SevenNet-l3i5 (machine-learned potential) predicts that Hf5Nb3C8 in P4/mmm, no. 123 (P4/mmm order with 17% unlike pairs) has a ΔHf of -0.83 eV per atom.
optB86b-vdW predicts that La7Pt3 in P6_3mc, no. 186 (remark: doubtful: it includes the strain energy of another functional's geometry) has a ΔHf of -0.77 eV per atom.
PBEsol gives InVGe2 in R3m a ΔHf of 0.25 eV per atom.
PET-OMAD-S (machine-learned potential) gives TaWMoP3 in Cm a ΔHf of -0.75 eV per atom.
PET-OMAD-S (machine-learned potential) predicts that PbZrNBi in P3m1, no. 156 has a ΔHf of -0.57 eV per atom.
PBE+D3(BJ) predicts that Al2SeS in P-6m2 (P-6m2 order with 0% unlike pairs) has a ΔHf of -0.78 eV per atom.
PBE predicts that Cs2SnBrI5 in I4mm, no. 107 (remark: doubtful: it includes the strain energy of another functional's geometry) has a ΔHf of -1.08 eV per atom.
WC gives La3TiSc2O9 in Cmmm, no. 65 a ΔHf of -3.48 eV per atom.
PBE predicts that TbNiB4 in I4/mmm has a ΔHf of -0.58 eV per atom.
PBEsol predicts that Mn6AgAlC2 in P4/mmm has a ΔHf of -0.07 eV per atom.
PET-OMAD-S (machine-learned potential) predicts that La2CuAl in P4/mmm, no. 123 (remark: doubtful: it relaxed to a cell whose proportions differ from the given one's by over 8%) has a ΔHf of -0.31 eV per atom.
SevenNet-l3i5 (machine-learned potential) gives IrCoAl2 in P4/mmm a ΔHf of -0.82 eV per atom.
r²SCAN gives AlBP2 in P3m1 a ΔHf of -0.29 eV per atom.
PBEsol gives AgCo in R-3m, no. 166 a ΔHf of 0.46 eV per atom.
As measured, SnS2 (hexagonal, P-3m1) has a formation enthalpy of -153.6 kJ/mol (298.15 K). SevenNet-0 (machine-learned potential) gives SnS2 in I4/m, no. 87 a ΔHf of -0.31 eV per atom.
MACE-MPA-0 (machine-learned potential) gives Ti3GeO8 in P2, no. 3 a ΔHf of -2.81 eV per atom.
PBE predicts that Cd2HgS2Te in P3m1 has a ΔHf of -0.44 eV per atom.
PBEsol predicts that LuScTa2O8 in P2, no. 3 (remark: doubtful: it includes the strain energy of another functional's geometry) has a ΔHf of -3.24 eV per atom.
PBEsol gives Sn3P4 in P6_3/m, no. 176 a ΔHf of 0.26 eV per atom.
PBEsol gives Cs2FI in P4/mbm, no. 127 a ΔHf of -2.13 eV per atom.
Experiment gives RhO2 (P42/mnm) a formation enthalpy of -245 kJ/mol (extrapolated from measurements at 850 to 1,050 K, at 298 K, from a solid-state electrochemical cell's emf). BLYP predicts that RhO2 in Fm-3m, no. 225 has a ΔHf of -0.61 eV per atom.
PW91 predicts that Cs4Au6S5 in P31m has a ΔHf of -0.72 eV per atom.
MACE-MPA-0 (machine-learned potential) predicts that ScBi2AlO6 in R-3 has a ΔHf of -2.35 eV per atom.
PBE gives CrMoO6 in Pmm2, no. 25 a ΔHf of -1.69 eV per atom.
revPBE gives ZrMoCN in R3m, no. 160 (remark: doubtful: it includes the strain energy of another functional's geometry) a ΔHf of -0.76 eV per atom.
LDA predicts that In2GaPSb2 in Imm2, no. 44 has a ΔHf of -0.11 eV per atom.
PBEsol gives TiFePt3Ni3 in P-4m2, no. 115 (remark: doubtful: it includes the strain energy of another functional's geometry) a ΔHf of -0.45 eV per atom.
PBEsol gives AgLiTa2O6 in Cmmm, no. 65 (remark: doubtful: it includes the strain energy of another functional's geometry) a ΔHf of -2.51 eV per atom.
r²SCAN predicts that Pd4GeSi in P-6m2 has a ΔHf of -0.42 eV per atom.
PET-OMat-S (machine-learned potential) predicts that Ta3AlC2 in P63/mmc has a ΔHf of -0.60 eV per atom.
PET-OMAD-S (machine-learned potential) predicts that ZrNbN2 in P3m1, no. 156 has a ΔHf of -1.57 eV per atom.
PBE gives RhCuAl2 in P4/mmm, no. 123 a ΔHf of -0.64 eV per atom.